LDA gives ordered Ga0.75Al0.25As (P3m1) a volume per atom of 22.3 Å³/atom.

PBE gives ordered Mg0.4Zn0.6O (C2/m) a volume per atom of 10.0 Å³/atom.

PET-MAD-S 1.6+D3(BJ) (machine-learned potential) gives ordered GaTe0.25Se0.75 (P2/m) a volume per atom of 25.9 Å³/atom.

PBE predicts that HoCoCd2Ga3 (P-4m2) has a volume per atom of 19.5 Å³/atom.

r2SCAN predicts that ordered Mg0.5Zn0.5Ni (Fm-3m) has a volume per atom of 12.4 Å³/atom.

PBEsol predicts that ordered TiPtSi0.5Ge0.5 (P-4m2) (uniaxially strained by -2.4% along [100]) has a volume per atom of 16.8 Å³/atom.

PET-OMat-S (machine-learned potential) predicts that Co3NiSi8 (C2/m) (+2.4% biaxial strain in the (100) plane) has a volume per atom of 13.3 Å³/atom.

r2SCAN+D3(BJ) predicts that AlPS4 (I222) has a volume per atom of 24.2 Å³/atom. As measured, AlPS4 (P222) has a volume of 23.99 Å³/atom (diffraction).